Computed values

Ir₃Co in Imm2, uud spin arrangement by r2SCAN meta-GGA => N(E) within ~0.4 eV of E_F 0.956 states/eV per atom, spin polarization around the Fermi energy -7.86 %, highest spin moment of any atom 2.187 μB
SrTlO₆Br in P312 by MACE-MPA-0 (machine-learned potential) => Hill-averaged shear modulus G_H 29.17 GPa, Hill Young's modulus E_H 77.31 GPa, C11 140.7 GPa, C12 83.78 GPa, C13 39.02 GPa, C33 92.42 GPa
VCo4Al3 in P4/mmm by DFT-LDA (remark: doubtful) => volume 11 Å³/atom
BeCd₂SSe₂ in Imm2, at the lattice parameters of BeZn₂SSe₂ by GGA-PBEsol => calculated smallest valence-to-conduction band gap at the same k-point 1.534 eV
C₄H₈CuN₂O₄ in P2₁/c by PBEsol+DMFT => calculated bandgap energy 3.0 eV
HfTaV₂C₄ in C2/m, [100] axis strained uniaxially by +3% by PET-MAD-S 1.6 (machine-learned potential) => strain energy 8.983 meV/atom, uniaxial stress (tension positive) 9.291 GPa
VPd₃ in Pm3̄m, biaxial ε_∥ = -1%, (001) plane by AM05 => volume 14 Å³/atom [measured: unstrained VPd3 (I4/mmm): volume 14.34 Å³/atom (diffraction)]
TiCu₂Al₅ in I4/mmm by GGA-PBEsol => formation energy -0.3 eV per atom
N₂O in Pnma, shear strain of +3.38% between the [001] and [100] directions by rev-vdW-DF2 (remark: doubtful: the differences between the cells may be largely numerical noise or rounding) => m_e* 1.87 m_0
MnNi₂As in P4/mmm by PET-OMat-S (machine-learned potential) => C44 56.07 GPa, isotropic Poisson ratio (VRH) 0.304, longitudinal sound velocity v_l (polycrystalline) 4.563 km s⁻¹, transverse acoustic velocity v_T in polycrystalline form 2.423 km s⁻¹, θ_D from the mean sound velocity 351.3 K
PbFI, atomically thin sheet by evGW0@r²SCAN => calculated smallest valence-to-conduction band gap at the same k-point 4.632 eV
Mg₄La₄Li₃CdIn₄ in P4̄3m by r²SCAN+SOC => volume 26 Å³/atom